DFT results

Ga3As2Sb (space group #44) (-3% (100) biaxial strain) was studied in revPBE+D3(BJ) (remark: without LO-TO splitting), where its maximum zone-center phonon frequency (no LO-TO splitting) equals 288 1/cm.

zinc-blende cadmium sulfide (space group #216) (uniaxial [111] strain of +1.5%) was studied in PBE (remark: without LO-TO splitting), where its maximum zone-center phonon frequency (no LO-TO splitting) equals 216 1/cm. Experimentally, CdS (F-43m) has a highest zone-centre phonon of 246 cm⁻¹ (film, 4.1 nm, 100 K, in situ resonant Raman).

Sc2YAlN4 (space group Cm) was studied in PBEsol (remark: without LO-TO splitting), where its maximum zone-center phonon frequency (no LO-TO splitting) equals 643 1/cm.

Within PBEsol, IrNiSi2 (space group P4mm) (remark: without LO-TO splitting) is found to have a maximum zone-center phonon frequency (no LO-TO splitting) of 410 1/cm.

Rb2HfF6 (space group P-3m1) was studied in PBE (remark: without LO-TO splitting), where its maximum zone-center phonon frequency (no LO-TO splitting) equals 570 1/cm.

Within MACE-MPA-0 (machine-learned potential), PbGeTi2O6 (space group #123) (remark: without LO-TO splitting) is found to have a maximum zone-center phonon frequency (no LO-TO splitting) of 693 1/cm.

Within PBE, Lu2GaAlO6 (space group #146) (in the unit cell of In2GaAlO6) (remark: without LO-TO splitting) is found to have a maximum zone-center phonon frequency (no LO-TO splitting) of 666 1/cm.

Within MACE-MPA-0 (machine-learned potential), CuPt-ordered Ga2PAs (space group R3m) (+2% biaxial strain in the (0001) plane, other dimensions held) (remark: without LO-TO splitting) is found to have a maximum zone-center phonon frequency (no LO-TO splitting) of 323 1/cm.

Within LDA, GeSi7 (space group Pmm2) (at 3 GPa) (remark: without LO-TO splitting) is found to have a maximum zone-center phonon frequency (no LO-TO splitting) of 528 1/cm.

Ba2SeS (space group #123) (+2.4% (001) biaxial strain) was studied in PBEsol (remark: without LO-TO splitting), where its maximum zone-center phonon frequency (no LO-TO splitting) equals 156 1/cm.

Cs2IBr (space group #225) (+0.8% (001) biaxial strain) was studied in PBEsol (remark: without LO-TO splitting), where its maximum zone-center phonon frequency (no LO-TO splitting) equals 69 1/cm.

Mg2SSe (space group #123) was studied in r²SCAN (remark: without LO-TO splitting), where its maximum zone-center phonon frequency (no LO-TO splitting) equals 260 1/cm.

A two-dimensional crystal of tin(II) iodide was studied in LDA (remark: without LO-TO splitting), where its maximum zone-center phonon frequency (no LO-TO splitting) equals 158 1/cm.

Within r²SCAN+rVV10, InGaSeTe (space group #187) (+1% (0001) biaxial strain) (remark: without LO-TO splitting) is found to have a maximum zone-center phonon frequency (no LO-TO splitting) of 275 1/cm.

SiGe5P8 (space group Pm) was studied in SevenNet-0 (machine-learned potential) (remark: without LO-TO splitting), where its maximum zone-center phonon frequency (no LO-TO splitting) equals 458 1/cm.

Within PET-OMat-S (machine-learned potential), rhombohedral antimony (space group #166) (remark: without LO-TO splitting) is found to have a maximum zone-center phonon frequency (no LO-TO splitting) of 149 1/cm. Experiment gives it a highest zone-centre phonon of 149.2 cm⁻¹ (rhombohedral beta-phase (grey arsenic type), Raman spectroscopy).

Within PBEsol, PtS (space group P42/mmc) (remark: without LO-TO splitting) is found to have a maximum zone-center phonon frequency (no LO-TO splitting) of 476 1/cm.

Within PBEsol, MgCdS2 (space group #160) (+2% (0001) biaxial strain) (remark: without LO-TO splitting) is found to have a maximum zone-center phonon frequency (no LO-TO splitting) of 329 1/cm.

Within PET-OMat-S (machine-learned potential), VSiC2 (space group #186) (remark: without LO-TO splitting) is found to have a maximum zone-center phonon frequency (no LO-TO splitting) of 753 1/cm.

sodium magnesium fluoride (space group #221) was studied in r²SCAN (remark: without LO-TO splitting), where its maximum zone-center phonon frequency (no LO-TO splitting) equals 561 1/cm.

Mg2SeTe (space group R3m) was studied in SevenNet-l3i5 (machine-learned potential) (remark: without LO-TO splitting), where its maximum zone-center phonon frequency (no LO-TO splitting) equals 277 1/cm.

Within PBE, L12 Pd3Fe (space group #221) (remark: without LO-TO splitting) is found to have a maximum zone-center phonon frequency (no LO-TO splitting) of 209 1/cm.

Within PET-OMat-S+D3(BJ) (machine-learned potential), Sc4InN5 (space group I4/m) (remark: without LO-TO splitting) is found to have a maximum zone-center phonon frequency (no LO-TO splitting) of 554 1/cm.

Within r²SCAN, cubic calcium zirconate (remark: without LO-TO splitting) is found to have a maximum zone-center phonon frequency (no LO-TO splitting) of 609 1/cm.

Within PBE+D3(BJ), berndtite (tin disulfide) (space group #164) (remark: without LO-TO splitting) is found to have a maximum zone-center phonon frequency (no LO-TO splitting) of 335 1/cm. When it is measured, the highest zone-centre phonon is 339 cm⁻¹ (single crystal, room-temperature far-infrared reflectivity).

CdZnSSe (space group P3m1) was studied in r²SCAN (remark: without LO-TO splitting), where its maximum zone-center phonon frequency (no LO-TO splitting) equals 280 1/cm.

wurtzite SiGe (space group #186) (uniaxial [11-20] strain of -1.2%) was studied in PET-OMAD-S (machine-learned potential) (remark: without LO-TO splitting), where its maximum zone-center phonon frequency (no LO-TO splitting) equals 403 1/cm. In the lab, Si0.5Ge0.5 (diamond-type random alloy, Fd-3m) shows a highest zone-centre phonon of 490 cm⁻¹ (film, 300 K, Raman scattering).

HfTi3Si2Ge2 (space group #6) was studied in PET-OMAD-S (machine-learned potential) (remark: without LO-TO splitting), where its maximum zone-center phonon frequency (no LO-TO splitting) equals 391 1/cm.

Within MACE-MPA-0 (machine-learned potential), Pb2SnTiO6 (space group #87) (remark: without LO-TO splitting) is found to have a maximum zone-center phonon frequency (no LO-TO splitting) of 714 1/cm.

Within Tersoff (force field), GeSi5 (space group I-4m2) (-2.25% biaxial strain in the (001) plane, other dimensions held) (remark: without LO-TO splitting) is found to have a maximum zone-center phonon frequency (no LO-TO splitting) of 559 1/cm.

Within SevenNet-l3i5 (machine-learned potential), Nb8C5 (space group R-3m) (remark: without LO-TO splitting) is found to have a maximum zone-center phonon frequency (no LO-TO splitting) of 602 1/cm.

PbTi2ZrO6 (space group I-42m) was studied in MACE-MPA-0 (machine-learned potential) (remark: without LO-TO splitting), where its maximum zone-center phonon frequency (no LO-TO splitting) equals 555 1/cm.